Simulation summary

| Formula | Space group | Case | Theory | Atomic volume [A^3/atom] | experimental value |
|---|---|---|---|---|---|
| cubic SrZrO₃ | Pm-3m | - | DFT-r2SCAN | 14.2 | SrZrO3 (Pnma): volume 13.79 Å³/atom (diffraction) |
| aluminum indium arsenide (AlIn₅As₆) | Cm | +1% uniaxial strain along [010] | PET-OMAD-S (machine-learned potential) | 27.4 | - |